Calculated properties

When Mn<sub>2</sub>CoSn [F-43m] (uniaxial strain ∥ [111]: +2.4%) is calculated with DFT (PBEsol) (remark: doubtful), the near-Fermi-level density of states (DOS, window half-width ≈ 0.2 eV) is 1.057 states/eV per atom, the ⟨v<sub>F</sub>⟩ is 1.058 10⁵ m/s, the spin polarisation of the electronic states near the Fermi level is 80.15 %, the largest local spin magnetic moment μ<sub>spin</sub> is 2.999 μB, the strain energy E<sub>s</sub> is 4.849 meV/atom and the uniaxial stress (tension positive) is 5.127 GPa. We ran r2SCAN+D3(BJ) on TiP<sub>2</sub>O<sub>6</sub>F<sub>2</sub> [P-3m1] and found that its ΔH<sub>f</sub> is -2.80 eV/atom. We ran DFT (r2SCAN) on NaLiH4O2BrI [Pm] and found that its average high-frequency dielectric constant is 2.766 and its mean long-wavelength refractive index is 1.663. When sulfur trioxide (SO<sub>3</sub>) [P2<sub>1</sub>/c] ((010)-plane biaxial strain: +3%) is calculated with PET-OMAD-S+D3(BJ) (machine-learned potential) (remark: without LO-TO splitting), the maximum zone-center phonon frequency (no LO-TO splitting) is 1482 1/cm. When Na3H2F [P-3m1] is calculated with hybrid DFT (HSE06), the theoretical band gap E<sub>g</sub> is 4.80 eV. We ran PET-OMat-S (machine-learned potential) on HfZrCo2As2 [P-4m2] and found that its elastic stiffness c44 is 78.91 GPa, its VRH Poisson's ratio is 0.262, its polycrystalline longitudinal elastic wave velocity v<sub>l</sub> is 5.298 km/s, its aggregate shear-wave velocity V<sub>S</sub> is 3.009 km/s and its θ<sub>D</sub>^el is 391.7 K. When TiPdNiGa [F-43m] is calculated with DFT-LDA (remark: without LO-TO splitting), the maximum zone-center phonon frequency (no LO-TO splitting) is 233 1/cm. We ran DFT (r2SCAN) on ordered In<sub>0.75</sub>Al<sub>0.25</sub>P<sub>0.5</sub>Sb<sub>0.5</sub> [P3m1] (fixed Ga<sub>3</sub>AlP<sub>2</sub>Sb<sub>2</sub> cell) and found that its theoretical band gap E<sub>g</sub> is 0.00 eV. When ZrTaFe<sub>2</sub> [P4/mmm] (fixed ZrTaRu<sub>2</sub> cell) is calculated with DFT (r2SCAN), the lowest zone-center optical phonon frequency (negative if imaginary) is 85.38 1/cm. We ran DFT (r2SCAN) on cobalt carbodiimide (CoCN<sub>2</sub>) [R-3m] (remark: doubtful: a missing or small moment may come from starting with too little spin, or none) and found that its near-Fermi-level density of states (DOS, window half-width ≈ 0.4 eV) is 0.403 states/eV per atom and its frequency of the highest optical mode at Γ in the computed cell is 1977 1/cm. We ran DFT (PBEsol) on Zr2Mo3N5 [P-6m2] and found that its elastic stiffness c33 is 688.3 GPa, its elastic stiffness c44 is 123.8 GPa, its VRH Poisson's ratio is 0.275, its polycrystalline longitudinal elastic wave velocity v<sub>l</sub> is 7.976 km/s, its aggregate shear-wave velocity V<sub>S</sub> is 4.447 km/s and its θ<sub>D</sub>^el is 669.1 K. When Pb<sub>2</sub>SnSSe<sub>2</sub> [I4mm] is calculated with TASK, the theoretical band gap E<sub>g</sub> is 0.83 eV. We ran WC on CaAgBi [F-43m] and found that its cell volume per atom is 26.9 A^3/atom. We ran DFT (r2SCAN) on ordered In<sub>0.5</sub>Ga<sub>1.5</sub>S<sub>2</sub>Te [P1] and found that its crystal density is 4.324 g cm⁻³, its avg. NN distance r<sub>NN</sub> is 2.341 angstrom, its length of lattice vector a is 6.802 angstrom, its unit-cell parameter b is 6.919 angstrom, its lattice parameter c is 7.632 angstrom and its average distance between Ga and its 4 nearest neighbours is 2.433 angstrom. We ran DFT (r2SCAN) on CuPS3 [P42/mnm] (at 6 GPa) (remark: without LO-TO splitting) and found that its maximum zone-center phonon frequency (no LO-TO splitting) is 592 1/cm. We ran GFN1-xTB (tight binding) on ordered InP<sub>0.6</sub>As<sub>0.4</sub> [I-4m2] and found that its cell volume per atom is 27.1 A^3/atom. When Sn<sub>2</sub>Pb<sub>4</sub>SiO<sub>8</sub> [I-4m2] is calculated with MACE-MPA-0+D3(BJ) (machine-learned potential), the cell volume per atom is 19.6 A^3/atom. We ran r2SCAN+D3(BJ) on Pt3In2S2 [R-3m] (on the lattice of Rh3In2S2) and found that its near-Fermi-level density of states (DOS, window half-width ≈ 0.2 eV) is 0.405 states/eV per atom. When WCo<sub>4</sub>Al<sub>3</sub> [I4/mmm] is calculated with DFT (PBEsol), the total magnetic moment per atom is 0.36 μB/atom. When ordered Si<sub>0.125</sub>Ge<sub>0.875</sub> [P-4m2] (uniaxial strain ∥ [110]: -1%) is calculated with DFT-LDA, the cell volume per atom is 22.1 A^3/atom. When Na2SnTeO6 [R3] (+1% uniaxial strain along [0001]) is calculated with DFT (PBEsol), the cell volume per atom is 13.3 A^3/atom. Measurements on unstrained Na2SnTeO6 (P21/c) find a volume of 11.35 Å³/atom (diffraction). When HfPdIn [P63/mmc] is calculated with DFT (PBEsol), the out-of-plane (c-axis) ρλ product is 5.148 10⁻¹⁶ Ω m². We ran DFT (PBEsol) on Ga3InNAs3 [Amm2] (remark: without LO-TO splitting) and found that its maximum zone-center phonon frequency (no LO-TO splitting) is 449 1/cm. We ran MS-PBEl on BaGa<sub>2</sub>B<sub>2</sub>O<sub>7</sub> [R32] (remark: doubtful: it includes the strain energy of another functional's geometry) and found that its ΔH<sub>f</sub> is -2.30 eV/atom. We ran DFT (PBEsol) on Heusler FeCo<sub>2</sub>Ga (under biaxial strain of +2.4% in the (001) plane, other dimensions fixed) and found that its total magnetic moment per atom is 1.26 μB/atom. In the lab, unstrained FeCo2Ga (Fm-3m) shows a saturation moment per atom of 1.26 μB. When copper (Cu) [R-3m] is calculated with GFN1-xTB (tight binding), the energy relative to the face-centred cubic (fcc) structure is 3.77 meV/atom. We ran DFT (r2SCAN) on CaFeO3 [Pm-3m] (on the lattice of BaFeO3) (remark: without LO-TO splitting) and found that its maximum zone-center phonon frequency (no LO-TO splitting) is 452 1/cm. We ran SevenNet-0+D3(BJ) (machine-learned potential) on PbSbO<sub>2</sub>I [P2<sub>1</sub>/m] (remark: doubtful: it relaxed to a cell whose proportions differ from the given one's by over 8%) and found that its cell volume per atom is 23.4 A^3/atom. When ordered VS<sub>1.5</sub>Te<sub>0.5</sub> [P3m1] (fixed Ge<sub>2</sub>S<sub>3</sub>Te cell) is calculated with hybrid DFT (HSE06), the near-Fermi-level density of states (DOS, window half-width ≈ 0.2 eV) is 0.184 states/eV per atom, the spin polarisation of the electronic states near the Fermi level is 54.59 % and the largest local spin magnetic moment μ<sub>spin</sub> is 1.663 μB. We ran DFT (r2SCAN) on cobalt disilicide (CoSi<sub>2</sub>) [I4/mcm] and found that its near-Fermi-level density of states (DOS, window half-width ≈ 0.4 eV) is 0.334 states/eV per atom and its frequency of the highest optical mode at Γ in the computed cell is 437.9 1/cm. We ran DFT (r2SCAN) on yttrium niobate (YNbO<sub>4</sub>) [I4<sub>1</sub>/amd] and found that its lowest zone-center optical phonon frequency (negative if imaginary) is 87.26 1/cm, its average high-frequency dielectric constant is 3.771, its mean long-wavelength refractive index is 1.942 and its optical anisotropy Δn (n<sub>e</sub> − n<sub>o</sub>) is 0.146. When ordered HgGa<sub>0.5</sub>Al<sub>0.5</sub> [C2/m] is calculated with HSE03, the bulk modulus is 48 GPa.